DFT results

Task: estimate the PBEsol result for AlCuAu (space group P3m1) (on the lattice of AuCuZn).
Answer: ab-plane ρ × λ 10.15 10⁻¹⁶ Ω m² and ρ × λ parallel to the c axis 13.88 10⁻¹⁶ Ω m²

Q: What does PBEsol give for SrMg2N2 (space group P-3m1) (+1% biaxial strain in the (0001) plane)?
A: The strain-induced change in total energy is 1.810 meV/atom and the average in-plane stress (σxx + σyy)/2 (tensile > 0) is 2.075 GPa.

Q: What does PBEsol give for Hf3Si2 (space group P4/mbm) (+1% biaxial strain in the (001) plane)?
A: The lowest optical-branch frequency at the BZ center (negative for an imaginary mode) is 97.65 1/cm.

Q: What does r2SCAN give for SnCaBa2Se2S2 (space group P2/m)?
A: The Se–neighbour distance averaged over the 6 closest atoms is 3.114 Å and the S–neighbour distance averaged over the 6 closest atoms is 3.113 Å.

Task: estimate the r2SCAN+D3(BJ) result for 2H-tungsten diselenide (+3% uniaxial strain along [11-20]).
Answer: c-axis lattice parameter 13.01 Å, crystal density 9.045 g cm⁻³, mean nearest-neighbour (NN) spacing 2.522 Å, shortest Se–neighbor distance in the first coordination shell 2.522 Å, longest Se–neighbour distance in the first coordination sphere 2.547 Å and avg. transverse strain εT -0.575 %
Experimentally, unstrained WSe2 (2H, P63/mmc) has a = 3.282, c = 12.937 Å. Experimentally, unstrained WSe2 (P63/mmc) has a density of 9.32 g/cm³.

Q: What does SOGGA11 give for ordered InP0.6Sb0.4 (space group Imm2) (remark: doubtful: it includes the strain energy of another functional's geometry)?
A: The ΔHf is -0.08 eV per atom.

Q: What does PBEsol give for TiGeO4 (space group Pmc21)?
A: The ΔHf is -2.37 eV per atom.

Q: What does r2SCAN give for ZrCrAu8 (space group P4/m) (remark: doubtful)?
A: The spin polarization near the Fermi level is 31.79 %.

Task: estimate the PBEsol result for Al4N3P (space group P-43m) (at 4 GPa) (remark: without LO-TO splitting).
Answer: top zone-centre optical mode 584 1/cm

Task: estimate the LDA result for BaHgAsH (space group P4/nmm).
Answer: volume 20.7 Å³/atom

Q: What does HSE06 give for YCa2S3 (space group P-3m1) (-1.5% uniaxial strain along [0001])?
A: The electronic DOS in a window of about ±0.2 eV centered on the Fermi energy is 0.206 states/eV per atom, the strain-induced change in total energy is 1.540 meV/atom and the uniaxial stress (tension positive) is -1.489 GPa.

Q: What does r2SCAN give for Zn2Cu2MgSr (space group P-3m1)?
A: The lattice parameter along the a axis is 4.308 Å, the c-axis lattice parameter is 7.232 Å, the crystal density is 5.282 g cm⁻³ and the mean nearest-neighbour (NN) spacing is 2.687 Å.

Q: What does HSE06 give for delafossite AgAlO2 (space group R-3m) (at 1.5 GPa)?
A: The volume is 10.9 Å³/atom.
Experiment gives AgAlO2 (P63/mmc) at ambient pressure a volume of 11.09 Å³/atom (diffraction).

Q: What does PBEsol give for Cu2SiS3 (space group Imm2)?
A: The lowest optical-branch frequency at the BZ center (negative for an imaginary mode) is 70.76 1/cm, the lattice thermal conductivity (κxx + κyy + κzz)/3 at 300 K is 7.723 W/(m·K) and the average κL at 300 K (isotopically pure) is 7.790 W/(m·K).
When Cu2SiS3 (high-temperature modification) is measured, the thermal conductivity is 2.3 W/(m K) (sample with excess chalcogen).

Q: What does HSE06 give for Cu3AuO2 (space group P2)?
A: The theoretical band gap Eg is 1.74 eV.

Q: What does SevenNet-l3i5 (machine-learned potential) give for SrSnF6 (space group P312)?
A: The elastic modulus C44 is 29.31 GPa, the Hill-averaged Poisson ratio is 0.284, the speed of sound (longitudinal, polycrystalline) is 3.346 km s⁻¹, the polycrystalline transverse sound velocity is 1.837 km s⁻¹ and the Debye temperature (elastic) is 232.4 K.